Calculated properties

| formula | space group | case | measured | functional | remark | result |
|---|---|---|---|---|---|---|
| orthorhombic silver thallium manganese telluride AgTlMnTe2 | F222, orthorhombic | - | - | HSE06 | - | longest distance from Te to its first shell of neighbours 2.829 Å |
| rhombohedral indium gallium zinc oxide InGaZnO4 | R3m, rhombohedral | strained +4.5% in shear between [11-20] and [1-100] | unstrained InGaZnO4 (R-3m): electron mass 0.2 m_e (Seebeck coefficient against carrier density) | vdW-DF-C09 | - | electron effective mass 0.19 m_e |
| tetragonal manganese palladium arsenide MnPd5As | P4/mmm, tetragonal | up-up-down magnetic order | - | SCAN+rVV10 | - | magnetic moment 0.21 μB/atom |
| C7H9NO2S | P1 | at 2 GPa | - | rVV10 | doubtful: the cell isn't fully relaxed | electron effective mass 1.86 m_e |
| orthorhombic PbSiGe2 | Amm2, orthorhombic | - | - | PBEsol | - | computed band gap 0.00 eV |
| trigonal Sn6GeSi5 | P3m1, trigonal | -1.5% (11-20) biaxial strain | - | PBEsol | - | computed band gap 0.00 eV |
| orthorhombic intermetallic Hf3Cr2In3 | Immm, orthorhombic | spin polarization neglected | - | HSE06 | - | density of states within about 0.4 eV of the Fermi level 0.631 states/eV per atom |
| Pd9AuSn2 | P-3m1 | - | - | HSE12s | - | density of states within about 0.4 eV of the Fermi level 0.315 states/eV per atom |